First-principles data

r2SCAN+rVV10+SOC gives Ba5AuZn4 [P4/mmm, tetragonal] (uniaxial strain ∥ [100]: -0.75%) a D(E) averaged from about 0.2 eV below to about 0.2 eV above EF of 0.841 states/eV per atom.
HSE gives HfVSb [I4/mmm, tetragonal] (under biaxial strain of +1% in the (110) plane, other dimensions fixed) a D(E) averaged from about 0.2 eV below to about 0.2 eV above EF of 0.379 states/eV per atom, an elastic strain energy of 4.363 meV per atom and a half-trace of the in-plane stress tensor (compression negative) of 3.601 GPa.
HSE predicts that V7Cu [I4/mmm, tetragonal] has a D(E) averaged from about 0.2 eV below to about 0.2 eV above EF of 0.846 states/eV per atom.
r²SCAN gives MgZn3Se2Te2 [Cmmm, orthorhombic] a D(E) averaged from about 0.2 eV below to about 0.2 eV above EF of 0.258 states/eV per atom.
GGA-PBEsol gives NbTiPt6 [P4/mmm, tetragonal] (constrained to the NbCrPt6 lattice) a D(E) averaged from about 0.2 eV below to about 0.2 eV above EF of 1.090 states/eV per atom.
GGA-PBEsol predicts that Ti4Mn3Ru [Pmmm] (-0.8% biaxial strain in the (001) plane) has a D(E) averaged from about 0.2 eV below to about 0.2 eV above EF of 0.924 states/eV per atom, a spin polarization P close to the Fermi level of -35.65 %, a maximum local spin moment of 0.759 μB, an elastic strain energy of 1.699 meV per atom and a half-trace of the in-plane stress tensor (compression negative) of -2.383 GPa.
WC predicts that ZrNb3FeN5 [Imm2, orthorhombic] has a D(E) averaged from about 0.2 eV below to about 0.2 eV above EF of 0.380 states/eV per atom, a spin polarization P close to the Fermi level of -15.71 % and a maximum local spin moment of 2.618 μB.
When unstrained SrFeO3 (perovskite, Pm-3m) is measured, the ordered moment is 2.7 μB (for Fe, 77 K, helical spin structure). HSE gives cubic perovskite strontium ferrate(IV) (+1% isotropic strain within the (001) plane) a D(E) averaged from about 0.2 eV below to about 0.2 eV above EF of 0.068 states/eV per atom, a spin polarization P close to the Fermi level of 100 % and a maximum local spin moment of 3.697 μB.
r²SCAN gives Zr3Pt2Si4 [C2/m, monoclinic] (+0.75% isotropic strain within the (010) plane) a D(E) averaged from about 0.2 eV below to about 0.2 eV above EF of 0.276 states/eV per atom, an elastic strain energy of 1.440 meV per atom and a half-trace of the in-plane stress tensor (compression negative) of 1.754 GPa.
MN15-L gives Au3AsSSe3 [Cm, monoclinic] a D(E) averaged from about 0.2 eV below to about 0.2 eV above EF of 0.300 states/eV per atom.
As measured, Cr2Se3 (R-3) has an ordered moment of 2.6 μB (for Cr, 6.5 K, quoted from the magnetic structure study of Adachi et al.). GGA-PBEsol gives rhombohedral Cr2Se3 [R-3] a D(E) averaged from about 0.2 eV below to about 0.2 eV above EF of 0.225 states/eV per atom, a spin polarization P close to the Fermi level of 91.53 % and a maximum local spin moment of 2.812 μB.
r2SCAN+D3(BJ) predicts that BaCu2Bi4 [Cmmm, orthorhombic] (-0.8% isotropic strain within the (010) plane) has a D(E) averaged from about 0.2 eV below to about 0.2 eV above EF of 0.437 states/eV per atom, an elastic strain energy of 1.198 meV per atom and a half-trace of the in-plane stress tensor (compression negative) of -0.772 GPa.